Task: estimate the r²SCAN result for AgC2N3 (No. 62).
Answer: cell parameter a 16.07 Å, lattice parameter b 3.536 Å, lattice parameter c 6.207 Å, density ρ 3.275 g/cm^3, mean nearest-neighbor separation 1.338 Å and minimum first-shell distance around C 1.167 Å
Experimentally, AgC2N3 (Pnma) has a = 16.133, b = 3.612, c = 5.983 Å (diffraction, on the paper's own axes).

Task: estimate the HSE06+D3(BJ) result for Bi2S2Te (No. 12) (uniaxially strained by -1.5% along [100]).
Answer: mean atomic volume 27.1 Å³/atom

Q: What does GGA-PBEsol give for PbCdSn2Se4 (No. 47) (+1.12% shear deformation between [100] and [010])?
A: The strain energy is 0.120 meV per atom and the shear stress τ is 0.138 GPa.

Task: estimate the r2SCAN+D4 result for CsBrF2 (No. 58) (remark: without LO-TO splitting).
Answer: highest Γ-point phonon frequency 450 cm^-1

Task: estimate the r²SCAN result for HfNbC2 (R-3m) (+3% biaxial strain in the (11-20) plane, other dimensions held).
Answer: mean nearest-neighbor separation 2.300 Å, minimum first-shell distance around C 2.289 Å and longest C–X distance (X = first-shell neighbor) 2.366 Å

Task: estimate the DD-RSH-CAM result for CsIn3Br4 (No. 65).
Answer: calculated smallest valence-to-conduction band gap at the same k-point 3.000 eV

Q: What does r2SCAN+D3(BJ) give for AgCuGa (No. 187)?
A: The mean atomic volume is 14.5 Å³/atom.

Q: What does MACE-MPA-0 (machine-learned potential) give for Nb3Mn2Fe (No. 123)?
A: The mean atomic volume is 14.5 Å³/atom.

Task: estimate the PET-OMAD-S (machine-learned potential) result for ordered Mg0.5Hg1.5La (No. 123).
Answer: elastic constant C44 26.97 GPa, Poisson's ratio (Voigt–Reuss–Hill average) 0.367, isotropic aggregate VP 2.694 km s⁻¹, aggregate shear-wave velocity VS 1.233 km s⁻¹ and θD from elastic constants 141.0 K

Q: What does HSE06 give for B2 IrAl (Pm-3m) (+2.25% biaxial strain in the (110) plane, other dimensions held)?
A: The near-Fermi-level density of states (DOS, window half-width ≈ 0.2 eV) is 0.163 states/eV per atom, the mean Fermi velocity ⟨vF⟩ is 4.433 10⁵ m/s, the strain energy is 23.88 meV per atom and the average in-plane stress (σxx + σyy)/2 (tensile > 0) is 12.04 GPa.

Q: What does HSEsol+SOC give for Ta2Ru3 (No. 69)?
A: The near-Fermi-level density of states (DOS, window half-width ≈ 0.4 eV) is 0.396 states/eV per atom.

Q: What does GGA-PBEsol give for Fr2ScInI6 (Fm-3m)?
A: The elastic constant C44 is 2.77 GPa, the Poisson's ratio (Voigt–Reuss–Hill average) is 0.328, the isotropic aggregate VP is 2.151 km s⁻¹, the aggregate shear-wave velocity VS is 1.088 km s⁻¹ and the θD from elastic constants is 102.0 K.

Task: estimate the r²SCAN result for SrMgAg5 (I-4m2) (-1.5% uniaxial strain along [001]) (remark: without LO-TO splitting).
Answer: highest Γ-point phonon frequency 270 cm^-1

Task: estimate the rVV10 result for CBrN (No. 59) (at 2 GPa).
Answer: min. optical phonon freq. at Γ (imag. as negative) 73.41 cm^-1

Task: estimate the HSE06 result for In3Ga2P2As3 (No. 160).
Answer: mean atomic volume 25.1 Å³/atom

Q: What does GGA-PBEsol give for Cu2HgTiSSe3 (Cm) (+1.5% shear strain between [001] and [010])?
A: The strain energy is 0.191 meV per atom and the shear stress τ is 0.185 GPa.

Q: What does HSE06 give for CrCu3Te3Se (No. 160)?
A: The calculated band gap is 0.00 eV.

Task: estimate the GGA-PBEsol result for Sc3Cu2Zn (No. 123).
Answer: incompressibility 93 GPa

Q: What does r²SCAN give for Ga4PAs2Sb (I-4)?
A: The effective mass of electrons is 0.07 mₑ.

Task: estimate the GGA-PBEsol result for RuWP2 (P63/mmc).
Answer: near-Fermi-level density of states (DOS, window half-width ≈ 0.2 eV) 0.477 states/eV per atom, isotropic shear modulus μ (Hill approximation) 101.3 GPa, VRH Young's modulus 267.6 GPa, elastic constant C11 313.1 GPa, elastic constant C12 201.8 GPa and elastic constant C13 188.6 GPa

Q: What does GGA-PBEsol give for ScAsSe3 (No. 11) (remark: doubtful)?
A: The average electronic part of the relative permittivity is 15.72 and the long-wavelength refractive index n∞ averaged over polarisation directions is 3.966.

Q: What does WC give for BaCaSb (No. 129)?
A: The mean atomic volume is 35.6 Å³/atom.

Task: estimate the r2SCAN+D3(BJ) result for ZrAuCl6 (P-1) (-2% biaxial strain in the (010) plane) (remark: without LO-TO splitting).
Answer: highest Γ-point phonon frequency 350 cm^-1

Q: What does GGA-PBEsol give for B3 BeTe?
A: The mean atomic volume is 22.0 Å³/atom.

Q: What does PET-MAD-S 1.6 (machine-learned potential) give for K2GeSeTe (No. 11)?
A: The highest phonon frequency at q = 0 for the cell used in the calculation is 259.1 cm^-1.

Task: estimate the LDA result for Sr2CdI6 (No. 162).
Answer: heat of formation -1.64 eV atom⁻¹

Q: What does GGA-PBEsol give for IrPtCuAl (No. 216) (remark: without LO-TO splitting)?
A: The highest Γ-point phonon frequency is 305 cm^-1.

Q: What does GLLB-SC give for AuBiS2 (R-3m) (+1.5% biaxial strain in the (0001) plane)?
A: The calculated band gap is 1.71 eV.

Q: What does r²SCAN give for SnSiGe2 (P-4m2) (at 0.5 GPa)?
A: The calculated band gap is 0.30 eV.

Q: What does HSE06 give for BaSnO3 (No. 167)?
A: The calculated band gap is 2.63 eV.
Measurements on BaSnO3 (perovskite, Pm-3m) find a band gap of 3.1 eV.

Q: What does r²SCAN give for Na3AuO (Pm-3m) (+3% biaxial strain in the (001) plane)?
A: The calculated band gap is 1.32 eV.

Task: estimate the HSE06 result for InGaAl2P4 (No. 111).
Answer: calculated band gap 2.33 eV